Computed values

Formula & Space group & System & Theory & Remark & Result & expt. \\
\hline
Mn2SeTe & P3m1 & on the lattice of Zn2SeTe & HSE06 & - & largest local magnetic moment (spin contribution) 4.428 Bohr magnetons & - \\
SrLiFeO3 & P2/m & - & r2SCAN & - & largest local magnetic moment (spin contribution) 2.692 Bohr magnetons & - \\
TaRuBa$_{2}$O$_{6}$ & P4/mmm & +3% (001) biaxial strain & HSE06 & - & largest local magnetic moment (spin contribution) 0.788 Bohr magnetons & - \\
NiPdCsF$_{5}$ & Imma & - & PBE+U & - & largest local magnetic moment (spin contribution) 1.830 Bohr magnetons & - \\
NdTe & Fm$\bar{3}$m & - & HSE06 & - & largest local magnetic moment (spin contribution) 3.174 Bohr magnetons & ordered moment 1.1 μB (cubic, for Nd, 4.2 K) \\
double perovskite Ba2NiMoO6 & Fm-3m & - & r2SCAN & - & largest local magnetic moment (spin contribution) 1.680 Bohr magnetons & ordered moment 2.04 μB (for Ni, neutron powder diffraction) \\
Sn$_{2}$GdKO$_{6}$ & P4/mmm & - & PBE & - & largest local magnetic moment (spin contribution) 6.916 Bohr magnetons & - \\
Hf2TiNbO8 & Cm & - & PW91 & - & largest local magnetic moment (spin contribution) 0.446 Bohr magnetons & - \\
Ni$_{15}$Co$_{2}$FeY$_{6}$ & R3m & - & PBE & - & largest local magnetic moment (spin contribution) 2.260 Bohr magnetons & - \\
manganite (HMnO$_{2}$) & - & pressurized to 16 GPa & MS2 & - & largest local magnetic moment (spin contribution) 3.466 Bohr magnetons & - \\
hercynite (Al$_{2}$FeO$_{4}$) & - & - & rSCAN & - & largest local magnetic moment (spin contribution) 3.577 Bohr magnetons & - \\
α-MnSrO$_{3}$ & P6$_{3}$/mmc & -3% (0001) biaxial strain & PBE & not the ground state & largest local magnetic moment (spin contribution) 2.653 Bohr magnetons; strain energy E$_{s}$ 19.92 meV per atom; mean biaxial stress (tension positive) -8.996 GPa & unstrained MnSrO3 (cubic perovskite, Pm-3m): ordered moment 2.6 μB (for Mn) \\
HgMnPb$_{2}$O$_{4}$ & P4/mmm & pressurized to 2.5 GPa & HSE06 & - & largest local magnetic moment (spin contribution) 2.911 Bohr magnetons & - \\
ordered Zr$_{0.5}$Ti$_{0.5}$Cl$_{3}$ & P$\bar{3}$1m & - & HSE06 & - & largest local magnetic moment (spin contribution) 0.012 Bohr magnetons & - \\
CaGeCrO$_{4}$ & Pnma & - & PBE+U & - & largest local magnetic moment (spin contribution) 3.750 Bohr magnetons & - \\
V$_{2}$MnCu$_{6}$F$_{18}$ & P$\bar{3}$m1 & - & PBE+U & - & largest local magnetic moment (spin contribution) 4.670 Bohr magnetons & - \\
V$_{2}$La$_{2}$GdC$_{6}$ & I4/mmm & - & PBE+U & - & largest local magnetic moment (spin contribution) 6.850 Bohr magnetons & - \\
Cr$_{2}$GeO$_{4}$F$_{2}$ & Pnma & constrained to the V$_{2}$GeO$_{4}$F$_{2}$ lattice & PBEsol & - & largest local magnetic moment (spin contribution) 2.337 Bohr magnetons & - \\
FeNa$_{4}$O$_{3}$ & Cc & under uniaxial strain of +2% in the [001] direction, other dimensions fixed & revTPSS & - & largest local magnetic moment (spin contribution) 3.365 Bohr magnetons & - \\
Cs1 Ni1 O8 Si3 & C2 & - & PBE+U & - & largest local magnetic moment (spin contribution) 2.160 Bohr magnetons & - \\
PdCrO2 & R-3m & - & r2SCAN & not the ground state & largest local magnetic moment (spin contribution) 2.861 Bohr magnetons & ordered moment 2.2 μB (for Cr, at 2 K, by neutron diffraction, on a single crystal) \\
Ca2VSeO6 & I4/m & - & r2SCAN & - & largest local magnetic moment (spin contribution) 0.930 Bohr magnetons & - \\
Bi$_{2}$VScO$_{6}$ & C2/c & - & r2SCAN & - & largest local magnetic moment (spin contribution) 1.820 Bohr magnetons & - \\
Ni$_{4}$Cr$_{3}$MgO$_{12}$ & Im$\bar{3}$ & - & PBE+U & - & largest local magnetic moment (spin contribution) 2.950 Bohr magnetons & - \\